First-principles data

La1 Lu1 P2 (P4/mmm) / r2SCAN / DOS within ~0.2 eV of E<sub>F</sub>: 0.058 states/eV per atom / VRH shear modulus G: 56.21 GPa / aggregate Young's modulus Y (VRH): 137.2 GPa / elastic stiffness c11: 152.6 GPa / elastic stiffness c12: 65.68 GPa / elastic stiffness c13: 27.99 GPa
Ge1 K2 Se4 Zn1 (P4/nbm) / r2SCAN / conduction-band effective mass: 0.55 mₑ
Br3 In2 P3 Si2, sheet / HSE06 / calculated minimum direct energy gap: 2.434 eV
vacancy-ordered double perovskite Cs<sub>2</sub>PtI<sub>6</sub>, +1.5% equibiaxial strain in (111), other strain components zero / HSE06@PBE / calculated energy gap: 1.35 eV [measured: unstrained Cs2PtI6 (Fm-3m): optical gap = 1.3 eV (powder, UV-vis-NIR with integrating sphere)]
Co2 Mo1 Ni3 (P-6m2) / PBEsol+SOC / DOS within ~0.2 eV of E<sub>F</sub>: 1.128 states/eV per atom / largest atomic spin magnetic moment: 1.659 μB / maximum on-site orbital magnetic moment (absolute value): 0.075 μB
C4 Ge1 Pb4 Sn1 (I-4) / PBEsol (remark: without LO-TO splitting) / highest phonon wavenumber at q = 0 (without LO–TO splitting): 546 cm^-1
Re1 S2 Se4 Ti2 (P3m1) / r2SCAN+rVV10 / a: 3.400 Å / c lattice constant: 19.35 Å / D<sub>calc</sub>: 5.676 g/cm3 / ⟨d<sub>NN</sub>⟩: 2.504 Å
hemusite (Cu<sub>6</sub>SnMoS<sub>8</sub>), at p = 8 GPa / r2SCAN / harmonic average of the effective mass of holes over crystal directions: 0.486 mₑ
HgCdSTe (R3m), -2% biaxial strain in the (0001) plane / r2SCAN / strain energy: 6.326 meV per atom / mean in-plane stress (negative in compression): -1.581 GPa
Fe7 Pt1 (Pmmm) / HSE06 / magnetic moment per atom: 2.67 μB per atom
Ni1 Pt2 Zr1 (I4/mmm) / HISS / calculated energy gap: 0.00 eV
Cr4FeAl2O (P-3m1) / SevenNet-0 (machine-learned potential) (remark: doubtful: it relaxed to a cell whose proportions differ from the given one's by over 8%) / elastic stiffness c11: 95.87 GPa / elastic stiffness c12: 239.1 GPa / elastic stiffness c13: 116.8 GPa / elastic stiffness c33: 341.8 GPa / elastic stiffness c44: 50.33 GPa
Cs4 N8 Ta1 V3 (P-4m2) / PBEsol / calculated minimum direct energy gap: 0.822 eV
Be1 Hg3 S4 (R3m) / HSE06 / E<sub>form</sub>: -0.33 eV per atom
Co4 Cu1 Rh1 Ti2 (P4/mmm) / r2SCAN (remark: doubtful) / magnetic moment per atom: 0.46 μB per atom
Ag1 C1 N1 (R3m), +1% equibiaxial strain in (11-20), other strain components zero / HSE06+D3 / calculated minimum direct energy gap: 5.319 eV / harmonic average of the effective mass of holes over crystal directions: 1.571 mₑ / strain energy: 1.975 meV per atom / mean in-plane stress (negative in compression): 1.708 GPa